Computed values

Zr2I4BrCl (Pm), at 6 GPa
functional: r2SCAN+D3(BJ)
atomic volume: 28.9 A^3/atom

Co₅Mo₂Ni (Amm2)
functional: SevenNet-l3i5 (machine-learned potential)
atomic volume: 11.6 A^3/atom

ordered AlP₀.₂Sb₀.₈ (R3m), (0001) in-plane biaxial strain of +1.5%
functional: PBEsol
atomic volume: 28.0 A^3/atom

BiO₃Sr (C2/m)
functional: PBEsol
atomic volume: 15.5 A^3/atom
lab value: BiO3Sr (P21/c): volume = 15.38 Å³/atom (diffraction)

CrCo3 (Pmmm)
functional: MACE-MPA-0 (machine-learned potential)
atomic volume: 10.8 A^3/atom

NiRu₂Ti (P4/mmm)
functional: r2SCAN
atomic volume: 13.2 A^3/atom

Ge₂PdPt (Pmn2₁), (001) in-plane biaxial strain of -0.75%
functional: PBEsol
atomic volume: 15.9 A^3/atom

Hg₃SeTe₂ (I4̄m2)
functional: PET-OMat-S (machine-learned potential)
atomic volume: 34.8 A^3/atom